corundum-type In2O3 (R-3c) was studied in PBEsol (remark: without LO-TO splitting), where its top zone-centre optical mode equals 589 cm^-1. Experiment gives In2O3 (R-3c) a highest zone-centre phonon of 590.3 cm⁻¹ (powder, room-temperature Raman scattering).
ordered Mg0.5Zn0.5O (R-3m) (under uniaxial strain of +2% in the [1-100] direction, other dimensions fixed) was studied in PBE (remark: without LO-TO splitting), where its top zone-centre optical mode equals 512 cm^-1.
Nb4FeS8 (F-43m) was studied in PET-OMat-S (machine-learned potential) (remark: without LO-TO splitting), where its top zone-centre optical mode equals 404 cm^-1.
Within GFN1-xTB (tight binding), SnSi7 (P-43m) (+1% uniaxial strain along [110]) (remark: without LO-TO splitting) is found to have a top zone-centre optical mode of 440 cm^-1.
CoSe (P63/mmc) was studied in PBE (remark: without LO-TO splitting), where its top zone-centre optical mode equals 222 cm^-1.
fluorite CdF2 was studied in PBE (remark: without LO-TO splitting), where its top zone-centre optical mode equals 285 cm^-1. When it is measured, the highest zone-centre phonon is 315 cm⁻¹ (300 K, Raman scattering).
CuSbCl4 (P2/m) was studied in vdW-DF2 (remark: without LO-TO splitting), where its top zone-centre optical mode equals 253 cm^-1.
Within r²SCAN, CsH2PO4 (P21/m) (remark: without LO-TO splitting) is found to have a top zone-centre optical mode of 2956 cm^-1. As measured, CsH2PO4 (P21) has a highest zone-centre phonon of 2680 cm⁻¹ (80 K, Raman).
Fe6ZnGa (P2/m) was studied in MACE-MPA-0 (machine-learned potential) (remark: without LO-TO splitting), where its top zone-centre optical mode equals 259 cm^-1.
half-Heusler LuNiSb (F-43m) ((111) plane strained biaxially by +3.6%) was studied in r²SCAN (remark: without LO-TO splitting), where its top zone-centre optical mode equals 196 cm^-1.
A sheet of CrCl3 (+3% biaxial strain in its plane) was studied in PBE (remark: without LO-TO splitting), where its top zone-centre optical mode equals 352 cm^-1.
Ba2TiSnO6 (Fm-3m) was studied in PBEsol (remark: without LO-TO splitting), where its top zone-centre optical mode equals 750 cm^-1.
Within MACE-MPA-0+D3(BJ) (machine-learned potential), ordered Sn0.2Si0.8C (P3m1) (remark: without LO-TO splitting) is found to have a top zone-centre optical mode of 847 cm^-1.
Within EAM (force field), TiTaAl6 (Cmmm) (remark: without LO-TO splitting) is found to have a top zone-centre optical mode of 303 cm^-1.
GeSb2SeTe3 (Imm2) was studied in PET-OMat-S (machine-learned potential) (remark: without LO-TO splitting), where its top zone-centre optical mode equals 210 cm^-1.
Within PET-OMAD-S (machine-learned potential), Pt4Zn3Ga3 (P2/m) (remark: without LO-TO splitting) is found to have a top zone-centre optical mode of 240 cm^-1.
ZrSSe (P3m1) (under uniaxial strain of +2.4% in the [11-20] direction, other dimensions fixed) was studied in PET-OMAD-S+D3(BJ) (machine-learned potential) (remark: without LO-TO splitting), where its top zone-centre optical mode equals 314 cm^-1.
IrAl (Pm-3m) (constrained to the FeAl lattice) was studied in SevenNet-l3i5 (machine-learned potential) (remark: without LO-TO splitting), where its top zone-centre optical mode equals 379 cm^-1.
Within SevenNet-0 (machine-learned potential), Zn2SnGeO6 (R3) (remark: without LO-TO splitting) is found to have a top zone-centre optical mode of 607 cm^-1.
antiperovskite Ti3TlC was studied in optB88-vdW (remark: without LO-TO splitting), where its top zone-centre optical mode equals 613 cm^-1.
Within MACE-MPA-0 (machine-learned potential), ordered In0.6Al0.4P (R3m) (remark: without LO-TO splitting) is found to have a top zone-centre optical mode of 430 cm^-1.
Within GFN1-xTB (tight binding), ordered Si0.5Sn0.5 (Pmm2) (remark: without LO-TO splitting) is found to have a top zone-centre optical mode of 448 cm^-1.
KBiSn2O6 (P4/mmm) was studied in MACE-MPA-0 (machine-learned potential) (remark: without LO-TO splitting), where its top zone-centre optical mode equals 719 cm^-1.
ordered Hg0.5Zn0.5S (P3m1) was studied in Stillinger-Weber (force field) (remark: without LO-TO splitting), where its top zone-centre optical mode equals 449 cm^-1.
ordered In0.5Ga0.5Sb (P3m1) was studied in MACE-MPA-0 (machine-learned potential) (remark: without LO-TO splitting), where its top zone-centre optical mode equals 196 cm^-1.
Within PBEsol, B1 LiF (+1.6% axial strain in the [001] direction) (remark: without LO-TO splitting) is found to have a top zone-centre optical mode of 319 cm^-1. In the lab, unstrained LiF (Fm-3m) shows a highest zone-centre phonon of 305.2 cm⁻¹.
Within MACE-MPA-0 (machine-learned potential), Hf2CoNi3Si4 (C222) (remark: without LO-TO splitting) is found to have a top zone-centre optical mode of 479 cm^-1.
Within PBE, Si3N4 (Fd-3m) (constrained to the Ge3N4 lattice) (remark: without LO-TO splitting) is found to have a top zone-centre optical mode of 706 cm^-1. In experiments on unstrained Si3N4 (P63/m), the highest zone-centre phonon is 1047 cm⁻¹ (Raman).
NaLi2Bi3S6 (C2/m) (+3% biaxial strain in the (010) plane, other dimensions held) was studied in PBE (remark: without LO-TO splitting), where its top zone-centre optical mode equals 244 cm^-1.
Within PET-OMat-S (machine-learned potential), ordered Cd0.5Zn0.5O (P3m1) (remark: without LO-TO splitting) is found to have a top zone-centre optical mode of 511 cm^-1.
CrIr3 (Pm-3m) was studied in PBEsol (remark: without LO-TO splitting), where its top zone-centre optical mode equals 188 cm^-1.
BaSnHfTiO6 (F-43m) was studied in r²SCAN (remark: without LO-TO splitting), where its top zone-centre optical mode equals 816 cm^-1.